First-principles data

According to MEAM (force field), zincblende AlN (uniaxially strained by -0.5% along [111]) has a volume of 10 Å³/atom. In the lab, unstrained AlN (P63mc) shows a volume of 10.43 Å³/atom (diffraction).
According to SevenNet-0 (machine-learned potential), trigonal Cd4Mg2S3Se3 [P3m1, no. 156] (at a pressure of 1.5 GPa) has a volume of 26 Å³/atom.
According to DFT-r2SCAN, Sr2GeO4 [I4/mmm] (+1% biaxial strain in the (001) plane) has a volume of 13 Å³/atom.
According to DFT-HSE06, NiCoGe2Si2 [R3m] has a volume of 14 Å³/atom.